Computed values

CaCu5-type LaCo5
functional: PBEsol
mean atomic volume: 13.8 Å^3/atom
measured: volume = 14.96 Å³/atom (diffraction)

F6 K1 Na2 Tl1 (space group No. 225)
functional: PBEsol
wavenumber of the lowest-lying optical phonon at the Brillouin zone centre (negative if imaginary): -132.4 cm^-1
mean high-frequency relative permittivity: 2.036
isotropically averaged refractive index n(λ → ∞): 1.427
signed birefringence (n_ε − n_ω): 0.000

Mg2 O3 Zn1 (space group No. 12), -3% (001) biaxial strain, out-of-plane dimension fixed
functional: PBEsol
calculated E_g: 2.97 eV

α-Ti, ε_biax = -0.8% in the (0001) plane
functional: EAM (force field)
remark: without LO-TO splitting
highest-frequency Γ mode without LO–TO splitting: 289 cm^-1

Cu3 Pt2 (space group No. 139)
functional: LDA
DOS near E_F (about ±0.2 eV): 0.641 states/eV per atom

Fe2 O6 Sr1 Zr1 (space group No. 155)
functional: PW91
magnetic moment per atom: 0.59 μB/atom

Cd1 In4 O8 Zn1 (space group No. 216)
functional: optB88-vdW
mean atomic volume: 14.0 Å^3/atom

C2 Ge1 Pb1 (space group No. 160)
functional: PBE
mean atomic volume: 18.1 Å^3/atom

Co1 Pd1 (space group No. 156)
functional: PBEsol
magnetic moment per atom: 1.05 μB/atom
measured: Co1 Pd1 (alloy, Fm-3m): saturation moment per atom = 1.165 μB (magnetic induction)

Al1 N2 Sc1 (space group No. 8)
functional: PBE
mean atomic volume: 12.3 Å^3/atom

WMo2C3 (space group P-6m2), at 6 GPa
functional: r2SCAN
remark: without LO-TO splitting
highest-frequency Γ mode without LO–TO splitting: 734 cm^-1

Br5 Cl3 Zr2 (space group No. 1)
functional: PBE0@PBE
calculated E_g: 4.98 eV

crednerite CuMnO2, uniaxially strained by -0.75% along [010]
functional: PBE
calculated E_g: 0.00 eV

Al1 Ga1 In2 O6 (space group No. 187), uniaxially strained by +3% along [11-20]
functional: LDA
mean atomic volume: 11.0 Å^3/atom

Sc5InN6 (space group P2/m), +1.6% biaxial strain in the (001) plane
functional: PBE
hole effective mass m_h* harmonically averaged over directions: 0.443 m_0
E_strain: 8.160 meV per atom
average in-plane stress (tensile positive): 6.778 GPa

NaLa2FeO6 (space group R-3), -1% biaxial strain in the (11-20) plane
functional: PBEsol
mean atomic volume: 12.0 Å^3/atom

rocksalt LuS
functional: PBEsol
DOS near E_F (about ±0.2 eV): 0.411 states/eV per atom
⟨v_F⟩: 9.545 10⁵ m/s

alpha-quartz SiO2 (space group P3221), +2% uniaxial strain along [11-20], other dimensions held
functional: PET-MAD-S 1.6 (machine-learned potential)
E_strain: 1.394 meV per atom
applied uniaxial stress (σ > 0 for tension): 1.791 GPa

Cr1 N3 Nb1 Zr1 (space group No. 107), ε_biax = -1% in the (001) plane
functional: PBE
magnetic moment per atom: 0.00 μB/atom

C1 Si1 (space group No. 156), ε_biax = -1.5% in the (0001) plane
functional: PET-OMat-S (machine-learned potential)
E_strain: 8.817 meV per atom
average in-plane stress (tensile positive): -9.257 GPa

cubic Li3Bi
functional: PET-OMat-S (machine-learned potential)
mean atomic volume: 19.0 Å^3/atom

O4 Sn1 Te1 (space group No. 65)
functional: r2SCAN+rVV10
remark: doubtful: it includes the strain energy of another functional's geometry
ΔE_f: -1.41 eV per atom

ferruccite (NaBF4) (space group No. 63), [010]–[001] shear strain: +3.6%
functional: MACE-MPA-0 (machine-learned potential)
E_strain: 0.560 meV per atom
tangential stress: 0.395 GPa

Hf1 Mn1 O6 Sr2 (space group No. 123), relaxed from Pmmm
functional: AM05
magnetic moment per atom: 0.30 μB/atom